r2SCAN run on NbCoBe4 in P6/mmm, hexagonal finished: max. atomic moment = 0.65 μB, μ_0M = 0.18 T, magnitude of the spin polarization at the Fermi level = 5 %, energy of the lowest non-ferromagnetic order relative to the ferromagnetic state = 0.0 meV per magnetic atom
a test of r2SCAN+U's magnetic order (no splitting calculated) run on Ni4Nb2O9 in C2/c, monoclinic finished: mean AM spin splitting at the HSE06 level = 0.000 eV
r2SCAN run on Fe3O3(BO3) in P63/m, hexagonal finished: max. atomic moment = 3.64 μB, μ_0M = 0.00 T, energy of the lowest non-ferromagnetic order relative to the ferromagnetic state = -328 meV per magnetic atom
PBE run on Ti3PtB4 in P-6m2, hexagonal finished: compression modulus = 220 GPa
PBE run on BiOF in Imm2, orthorhombic finished: calculated minimum direct band gap = 1.76 eV; vs measured: BiOF (P4/nmm): band gap 3.6 eV (approximate value)
r2SCAN run on MgFeNi2B2 in P62, hexagonal, treated as non-magnetic finished: formation energy from the elements = -0.21 eV atom⁻¹
r2SCAN run on KBaMn2O5 in Immm finished: max. atomic moment = 2.75 μB, μ_0M = 0.00 T, energy of the lowest non-ferromagnetic order relative to the ferromagnetic state = -90 meV per magnetic atom
r2SCAN run on TiMoBe4C4 in P63/mmc, hexagonal finished: shear modulus G = 241 GPa, Young modulus = 550 GPa
HSE06 run on K3Ni2PdF9 in P4/mmm finished: E_g^HSE06 = 3.40 eV
r2SCAN+U run on LiNbO3-type PbNiO3 finished: max. AM spin splitting = 0.20 eV, average altermagnetic (AM) splitting of opposite-spin bands = 0.035 eV, stabilization energy of the best altermagnetic state over the best non-altermagnetic state = 12.8 meV per magnetic atom
r2SCAN+U run on Mg3V2O5 in R3m, rhombohedral finished: D_calc = 4.40 g/cm³, energy relative to competing phases = 8 meV per atom
PBE run on ZrO2 in Fd-3m, cubic finished: cell volume per atom = 31.2 Å³ per atom; vs measured: ZrO2 (P21/c): volume 11.72 Å³/atom (diffraction)
r2SCAN run on MgCoSi in Imma finished: cell volume per atom = 13.3 Å³ per atom
optB86b-vdW run on Th2N2Te in I4/mmm, tetragonal finished: D_calc = 9.46 g/cm³; vs measured: density 9.44 g/cm³ ((Na0.25Bi0.75)2O2Cl type, X-ray density)
PBE run on LiSbO3 in C2/m, monoclinic finished: D_calc = 4.83 g/cm³, energy relative to competing phases = -58 meV per atom, cohesive energy (E_coh) = 4.39 eV atom⁻¹
r2SCAN run on ScSi2 in Cmcm finished: D_calc = 3.33 g/cm³, energy relative to competing phases = 73 meV per atom, cohesive energy (E_coh) = 4.96 eV atom⁻¹, total density of states (TDOS) at E_F = 0.35 per eV per atom
HSEsol run on CaMg3CdTe5 in P1, triclinic finished: formation energy from the elements = -1.02 eV atom⁻¹
r2SCAN+rVV10 run on CoGeO3 in C2/c finished: D_calc = 5.49 g/cm³, energy relative to competing phases = 51 meV per atom, cohesive energy (E_coh) = 5.10 eV atom⁻¹
PBEsol run on Ca4Hg3Fe2O10 in R-3m, rhombohedral finished: total magnetic moment per atom = 0.00 μB/atom
r2SCAN with independent particles and G0W0's gap, at long wavelengths run on SrAgTeF in P4/nmm, tetragonal, gap: G0W0, wavelength: 450, thickness: 500 finished: zero-frequency IPA refractive index n(0) = 2.39, long-wavelength birefringence in the independent-particle approximation = 0.006
HSE06 run on SrZnSbH in P63mc, hexagonal finished: calculated minimum direct band gap = 1.66 eV, D_calc = 5.21 g/cm³
r2SCAN+rVV10 run on BePdF6 in P-1, species: F2, start: crystal (remark: the crystal is unstable) finished: F2 release energy = 1.31 eV per molecule
r2SCAN run on RbAl(CN2)2 in I4/mcm, tetragonal finished: formation energy from the elements = -0.60 eV atom⁻¹
HSE06 run on Ba3Lu4O9 in R3, rhombohedral finished: formation energy from the elements = -3.28 eV atom⁻¹